Simulation summary

Within r2SCAN, a neutral Hf-site vacancy (site 3 of 3) in Ga2Hf5N3 in R-3m (supercell of 40 atoms) is found to have a mean outward relaxation of the nearest neighbours around the defect of 0.056 Å and a largest displacement magnitude among host-lattice atoms of 0.138 Å. Within HISS, the (110) facet of CrCs2I6In in Fm-3m (8.3 Å thick layer) (remark: not the ground state; doubtful: the k-mesh, or the interpolation on it, may be too coarse) is found to have an E_vac − E_CBM of 4.61 eV. SiBiTe3 in P-31m was studied in rev-vdW-DF2 (remark: doubtful), where its electron effective mass m* equals 0.19 m₀. Within r2SCAN, a neutral La-site vacancy (site 1 of 5) in InLa14Sn in P4/mmm (32-atom cell, μ_i = μ_i(pure element)) is found to have a defect formation energy of 1.40 eV. Within r2SCAN+SOC, a neutral In-site vacancy (next to 1 As and 3 Sb) in As2In4NSb in R3m (32-atom cell, μ_i = μ_i(pure element)) (remark: doubtful: it includes the strain energy of another functional's geometry) is found to have a defect formation energy of 1.51 eV. An Ir-for-Ta substitution in Ba3O9SrTa2 in P-3m1 (substitution level 1/4) was studied in r2SCAN, where its a equals 5.948 Å, its unit-cell parameter c equals 7.514 Å, its average distance from the dopant site to its 6 nearest neighbors equals 1.984 Å and its per-atom volume change ΔV/V_0 equals -1.219 %. Within r2SCAN, the (10-10) facet of hR24-tungsten triboride in R-3m (6.0 Å thick layer) is found to have a mean distance to the closest neighbouring atom of 1.801 Å, an extent of the slab's atomic coordinates along the surface normal of 4.589 Å and a smallest interatomic separation of 1.587 Å. Nb11W in Immm was studied in PBEsol, where its lowest ω_opt(Γ) (< 0 if imaginary) equals 100.6 cm^-1. Co5FeNi2 in I4/mmm was studied in r2SCAN, where its density of states within about 0.2 eV of the Fermi energy equals 0.940 states/eV per atom, its spin polarization near E_F equals -71.68 % and its maximum local spin moment equals 2.900 μB. Within HSE06, a neutral O interstitial in NbPd14Al in P4/mmm (32-atom cell, from the pure elements) (remark: doubtful: it includes the strain energy of another functional's geometry) is found to have a defect formation energy of 0.20 eV. The (100) surface of CuInTe2 in Pmn21 (11.0 Å film) was studied in LDA, where its computed band gap equals 0.46 eV. When bulk CuInTe2 (I-42d) is measured, the band gap is 0.95 eV. Within r2SCAN, a Pb-for-Al substitution (site 5 of 5) in Ag3Al5 in P4mm (substitution level 1/20) is found to have an a of 2.891 Å, a unit-cell parameter c of 16.08 Å, an average distance from the dopant site to its 12 nearest neighbors of 2.976 Å and a per-atom volume change ΔV/V_0 of 3.124 %. Within HSE06, Rh3Bi2S2 in R-3m is found to have a density of states within about 0.4 eV of the Fermi energy of 0.466 states/eV per atom. Within PET-OMAD-S (machine-learned potential), C4HfMoTi2 in C2/m is found to have a lowest ω_opt(Γ) (< 0 if imaginary) of 145.9 cm^-1. Within HSE06, a P-for-N substitution in LaNNiSi in P4/nmm (substitution level 1/8) is found to have a substitutional energy of 1.45 eV. Within HSE06, LaPd in Pnma is found to have a density of states within about 0.4 eV of the Fermi energy of 0.592 states/eV per atom. The (11-20) facet of Al5PSb4 in R3m (8.5 Å thick layer) was studied in r2SCAN, where its surface energy per unit area equals 0.61 J/m^2. Within PET-OMat-S (machine-learned potential), CaCoRuSi2 in I-4m2 is found to have an enthalpy of formation of -0.66 eV atom⁻¹. The (10-10) facet of P2RuSc6 in P-62m (12.4 Å thick layer) was studied in r2SCAN+rVV10+SOC, where its density of states within about 0.2 eV of the Fermi energy equals 0.963 states/eV per atom. A two-dimensional crystal of MoPtSe6V in Cm (2-layer) was studied in rMS-RPBEl, where its computed band gap equals 0.00 eV. Within HSE06, a sheet of MnAs2F12 in P-1 (1 layer) (remark: doubtful: it includes the strain energy of another functional's geometry) is found to have an enthalpy of formation of -2.35 eV atom⁻¹. Within r2SCAN, a Ti-for-Sc substitution (site 2 of 3) in B-type scandium oxide in C2/m (substitution level 1/18) is found to have a substitutional energy of 2.08 eV. Within WC, a two-dimensional crystal of BiTi in P4/nmm (3-layer) is found to have a density of states within about 0.2 eV of the Fermi energy of 0.809 states/eV per atom. The (0001) facet of Cu3Mg3Y in P63/m (4.4 Å thick layer) was studied in r2SCAN, where its work function equals 4.02 eV.